Simulation summary

M'-YTaO4 (P2/c) was studied in vdW-DF3-opt2, where its calculated E_g (direct) equals 4.41 eV. Experiment gives YTaO4 (C2/c) a band gap of 5.0 eV (transmittance).